First-principles data

BaLa2Nb2O9 in I4/mmm, #139, +0.5% strain applied along the [100] axis by PBEsol => ΔE vs. the undeformed cell 0.252 meV atom⁻¹, axial stress under uniaxial loading (tensile positive) 1.309 GPa
ScBi2FeO6 in R-3, #148 by PBEsol => heat of formation -1.80 eV atom⁻¹
C8H6CrS4 in P-1, #2 by r²SCAN+rVV10 => calculated density 1.682 g cm⁻³, average nearest-neighbor distance 1.320 Å, lattice constant a 6.964 Å, cell parameter along the b axis 7.343 Å, avg. 1NN shell distance (S site) 1.556 Å
In2TeS in Ima2, #46, +2.4% biaxial strain parallel to (001), zero out-of-plane strain by rev-vdW-DF2 (remark: doubtful: the gap is so narrow that the bands may be crossed or inverted) => calculated electronic band gap 0.13 eV
anti-ThCr2Si2-type Gd2BiO2 by PET-OMat-S (machine-learned potential) => average volume per atom 21.4 Å³/atom
Rb2FeF5 in P4/mmm, #123, -3% strain applied along the [001] axis by PBEsol => ΔE vs. the undeformed cell 5.229 meV atom⁻¹, axial stress under uniaxial loading (tensile positive) -3.007 GPa
ZrNb2AlC2 in P63/mmc, #194 by PBEsol => near-Fermi-level density of states (DOS, window half-width ≈ 0.4 eV) 0.301 states/eV per atom
RuGa2 in P4/mmm, #123 by PBEsol => heat of formation -0.31 eV atom⁻¹; vs expt.: RuGa2 (Fddd): formation enthalpy = -123 kJ/mol (give or take 0.017, by direct synthesis calorimetry)
CoRuNi2Cu8 in I4/mmm, #139 by r²SCAN => heat of formation 0.09 eV atom⁻¹
Rb2Li4UO6 in P-3m1, #164 by MN12-SX => calculated electronic band gap 4.28 eV
Ti2Ru4Ni2Al3Si in I4mm, #107, (001)-plane biaxial strain: -1% by LDA => calculated electronic band gap 0.00 eV
digallium pentatelluride (Ga2Te5) in I4/m, #87, strained +2.25% in shear between [001] and [100] by RS-DDH => calculated lowest direct band-gap energy E_dir 1.527 eV; vs expt.: Ga2Te5 (I4/m): smallest direct gap = 1.36 eV (film, optical absorption corrected for scattering)
Ti3Ni3Ge2Si in Imm2 by PBEsol => average volume per atom 14.4 Å³/atom
In4Al2P5As in P3m1, -1.6% biaxial strain in the (0001) plane by HSE06 (remark: doubtful) => effective mass of electrons 0.12 m₀
Ta7Mo in Pmmm, #47 by MACE-MPA-0 (machine-learned potential) => softest optical mode frequency at q = 0 (negative if unstable) 64.36 cm⁻¹
Hf6NO in P-3, #147 by HSE06 => calculated electronic band gap 0.00 eV
carbon dioxide (CO2) in Cmce, #64 by optB88-vdW => average volume per atom 13.6 Å³/atom; vs expt.: CO2 (Pa-3): volume = 14.82 Å³/atom (150 K, diffraction)
MgLu3Rh3Cu2 in Amm2, #38, +1.6% biaxial strain parallel to (001), zero out-of-plane strain by PBEsol => near-Fermi-level density of states (DOS, window half-width ≈ 0.2 eV) 0.431 states/eV per atom, ΔE vs. the undeformed cell 6.609 meV atom⁻¹, average in-plane normal stress (+ tensile, − compressive) 3.805 GPa
Cs3InF4 in R3m, #160 by r²SCAN => calculated lowest direct band-gap energy E_dir 4.041 eV
Na2ZnSiS4 in Pc, #7 by r²SCAN => average volume per atom 22.2 Å³/atom
Cu2HgSnSeS2Te in Cm, #8 by r²SCAN => mean Sn-site bond distance (CN = 4) 2.570 Å
C3F6 in P-1, #2, at p = 1 GPa by r²SCAN+D3(BJ) (remark: without LO-TO splitting) => highest Γ-point phonon frequency 1818 cm⁻¹
Ta2Ag in Fmmm by PBEsol => transverse elastic wave velocity in the polycrystal 1.987 km s⁻¹, Debye characteristic temperature from elastic data 257.4 K
AuCu2Sn3 in P63/mmc, #194 by sX-LDA => calculated electronic band gap 0.00 eV